| compound | symmetry | system | method | remark | result | experiment |
|---|---|---|---|---|---|---|
| Ti2TaBa3O9 | Cmmm | neutral V_Ti defect, 30-atom supercell, referenced to the pure elements | PET-OMAD-S (machine-learned potential) | - | E_f 9.04 eV | - |
| CuPt-ordered GaP0.5As0.5 | R3m | (11-20) surface, 3.9 Å thick | HSE06@PBE | - | electron affinity 3.41 eV | - |
| ordered Ge0.5Sn0.5O2 | Cmmm | (010) surface, 13.1 Å thick | DFT (PBEsol) | - | ionization energy 7.48 eV | - |
| ordered Hf0.25Zr0.75O2 | Amm2 | - | DFT (PBE) | - | calculated maximum gap around the Fermi energy 4.073 eV; calculated HOMO-LUMO gap 4.073 eV | - |
| tetragonal TiSrO3 | - | - | DFT (LDA) | - | stiffness matrix element C44 81.01 GPa; VRH Poisson's ratio 0.275; v_L (polycrystal) 7.984 km/s; polycrystalline transverse sound velocity 4.449 km/s; elastic Debye temperature θ_D 653.2 K | Debye temperature 515 K (single crystal, calorimetric, relaxation calorimetry); TiSrO3 (Pm-3m): Poisson's ratio 0.237; TiSrO3 (perovskite, cubic, Pm-3m): longitudinal speed of sound 8.029 km/s (298 K, Hill average of single-crystal constants, ultrasonic pulse), transverse speed of sound 4.778 km/s (298 K, Hill average of single-crystal constants, ultrasonic pulse) |
| Ta2Si3C5 | R3m | - | WC | - | electronic density of states near the Fermi level (within about 0.4 eV) 0.300 states/eV per atom | - |
| TiNiCa3O6 | R-3c | - | rigid-ion Morse (force field) | - | mean atomic volume 12.1 A^3/atom | - |
| rhombohedral GeTe | - | (11-20) surface, 10.4 Å thick | HSE06@PBE | - | electron affinity 4.00 eV | GeTe (R3m): electron affinity 4.2 eV (2e+20 carriers per cm³, from Al-Al2O3-GeTe junction, tunnelling) |
| Si2N2O | Cmc21 | (010) surface, 11.1 Å thick | DFT (LDA) | - | calculated smallest direct gap 3.025 eV | - |
| YCo3Ni2 | Cmmm | - | MACE-MPA-0 (machine-learned potential) | - | incompressibility 142 GPa | - |
| TiHf2Si3O12 | P2 | - | MACE-MPA-0 (machine-learned potential) | - | G_H 23.65 GPa; aggregate Young's modulus Y (VRH) 63.13 GPa; largest normal-mode wavenumber at the simulation cell's Brillouin-zone center 1004 cm⁻¹; VRH Poisson's ratio 0.334; v_L (polycrystal) 4.926 km/s; polycrystalline transverse sound velocity 2.457 km/s | - |
| L12 TiZn3 | Pm-3m | (111) surface, 4.5 Å film | DFT (LDA) | - | calculated bandgap energy 0.00 eV | - |
| Co | Fm-3m | Cu substituting for Co, 1 in 27 | DFT (r2SCAN) | doubtful: it includes the strain energy of another functional's geometry | substitutional energy 0.44 eV | - |
| NaTl-type CdLi | Fd-3m | (111) surface, 15.5 Å thick | DFT (PBEsol) | - | electronic density of states near the Fermi level (within about 0.2 eV) 0.365 states/eV per atom | - |
| O3-CrKS2 | - | (11-20) surface, 7.2 Å thick | DFT (PBEsol) | - | ionization energy 3.26 eV | - |
| ordered WGe0.5Si1.5 | Cmmm | (010) surface, 7.9 Å thick | DFT (PBEsol) | - | electronic density of states near the Fermi level (within about 0.2 eV) 0.583 states/eV per atom | - |
| ZrSSe | C2/m | Br_S defect, 1 out of 12 | DFT (LDA) | doubtful: it includes the strain energy of another functional's geometry | substitutional energy -0.23 eV | - |
| CdRb2Cl4 | I4/mmm | - | MACE-MPA-0 (machine-learned potential) | - | mean atomic volume 33.4 A^3/atom | - |
| Zn5HgTe6 | Cm | - | DFT (r2SCAN) | - | electron effective mass m* 0.09 m_e | - |
| 1T-SnSSe | - | atomically thin sheet, 1-layer | HSE06@PBE | doubtful | electron affinity 5.18 eV | - |
| vacancy-ordered double perovskite SnRb2Cl6 | Fm-3m | - | DFT (PBEsol) | - | largest normal-mode wavenumber at the simulation cell's Brillouin-zone center 299.1 cm⁻¹ | - |
| PbMoO4 | C2/c | - | DFT (LDA) | - | calculated maximum gap around the Fermi energy 2.542 eV; calculated HOMO-LUMO gap 2.542 eV | - |
| SnGeSi10 | Cm | - | DFT (r2SCAN) | - | cell length a 14.56 Å; length of lattice vector b 3.905 Å; lattice constant c 9.372 Å | - |
| ordered PbS0.5Se0.5 | R-3m | - | HSE03 | - | calculated smallest direct gap 0.815 eV | PbS0.5Se0.5 (alloy, Fm-3m): band gap 0.33 eV (300 K) |